C12: theory against experiment

galaxite (MnAl2O4). Calculations give 143 GPa with PBE, 153 GPa with PBEsol, 164 GPa with PBE0, 148 GPa with rev-vdW-DF2 and 164 GPa with HSE06. Measurements give 164.8 GPa (single crystal, Brillouin scattering).

LuNi2B2C (I4/mmm). Calculations give 173 GPa with r2SCAN, 158 GPa with PBE0, 192 GPa with LDA, 172.1 GPa with PBEsol and 158 GPa with PBE. In the lab it is 163.4 GPa (77 K, ultrasonic phase method).

gadolinium gallium garnet (Gd3Ga5O12). Calculations give 103 GPa with PBE, 127 GPa with LDA, 115 GPa with HSE06, 118 GPa with r2SCAN and 116 GPa with PBE0. In the lab it is 114 GPa (garnet, single crystal, 298 K), 114.9 GPa (garnet, single crystal, 293 K), 116.01 GPa (garnet, single crystal, 293 K) and 116 GPa (garnet).

hexagonal VSi2. Calculations give 97.03 GPa with MACE-MPA-0 (machine-learned potential), 57.06 GPa with r2SCAN, 56.18 GPa with PBE, 62.1 GPa with PBEsol and 56.38 GPa with PET-OMat-S (machine-learned potential). Measurements give 50.6 GPa (experimental value quoted from Chu et al. 1996).

ThO2 (Fm-3m). Calculations give 115 GPa with HSE06, 106 GPa with PBE, 98.7 GPa with revPBE, 115 GPa with PBE0 and 119 GPa with PBEsol. Experiment gives 106 GPa (fluorite, single crystal) and 111.6 GPa (fluorite, single crystal, 300 K, time-domain Brillouin scattering).

L12 Ni3Al. Calculations give 155 GPa with PBE0, 170 GPa with PBEsol, 190 GPa with LDA, 165.9 GPa with r2SCAN and 149.7 GPa with PBE. In the lab it is 148.6 GPa (cubic, single crystal) and 149 GPa (L1_2, extrapolated to 0 K).

hcp Ho. Calculations give 29.7 GPa with r2SCAN, 25 GPa with LDA, 20.6 GPa with PBEsol, 23.7 GPa with PBE and 22 GPa with optB86b-vdW. Experiment gives 25.6 GPa (hexagonal, single crystal, 298 K), 26.1 GPa (hcp, 300 K) and 26 GPa (α, hcp, single crystal, 300 K, adiabatic).

Lu3Al5O12 garnet. Calculations give 120 GPa with r2SCAN. In the lab it is 112 GPa.

α-Zr. Calculations give 70.33 GPa with PBEsol, 63.4 GPa with r2SCAN, 61.2 GPa with LAK, 71.1 GPa with LDA and 61.2 GPa with HSE06. Measurements give 72.8 GPa (single crystal, ultrasonic) and 73 GPa (hexagonal, single crystal, 298 K).

TiFe (Pm-3m). Calculations give 107.8 GPa with PBEsol, 120 GPa with LDA, 97.1 GPa with PBE, 96.7 GPa with MS2 and 97.25 GPa with r2SCAN. Experiment gives 86 GPa (B2 (CsCl type), ultrasonic resonance and velocity).

w-AlN. Calculations give 139.3 GPa with LDA, 127.3 GPa with PBE, 124.7 GPa with PET-OMat-S (machine-learned potential), 139.5 GPa with r2SCAN and 137.3 GPa with PBEsol. In the lab it is 140 GPa (hexagonal, single crystal, extracted by fitting measured SAW data, surface acoustic wave velocities), 149 GPa and 148.5 GPa (single crystal, 300 K).

BN (P63/mmc). Calculations give 189.7 GPa with rVV10. Experiment gives 150 GPa (hexagonal, pyrolytic), 169 GPa (single crystal, 300 K) and 130 GPa (hexagonal, highly oriented pyrolytic).